Computed values

As measured, ZrMo2 (Fd-3m) has a formation enthalpy of -17.4 kJ/mol (powder, high-temperature direct synthesis calorimetry). r²SCAN gives C15 ZrMo2 (space group Fd-3m) a heat of formation of -0.13 eV per atom.

r²SCAN gives Y2P4O13 (space group #15) a compression modulus of 62 GPa.

r²SCAN gives half-Heusler ThRhSb a volume of 25.1 Å^3/atom.

r²SCAN+rVV10 gives an AuInI4(100) slab (space group #11) (remark: perhaps lowered by a distortion) a surface energy of 0.16 J/m².

r²SCAN+DMFT at 600 K, paramagnetic predicts that CrGeO4 (space group #109) (double counting: following, kelvin: 600) has a largest PM-state long-lived site magnetic moment along one axis calculated with DMFT of 2.00 μB.

r²SCAN+rVV10 gives a Zn5Se4S(11-23) slab (space group #160) a surface energy of 0.70 J/m².

HSE predicts that Ca2BiMnO6 (space group #14) has a calculated band-gap energy of 1.39 eV.

r²SCAN gives LaBi2O4Cl (space group P4/mmm) a heat of formation of -2.18 eV per atom.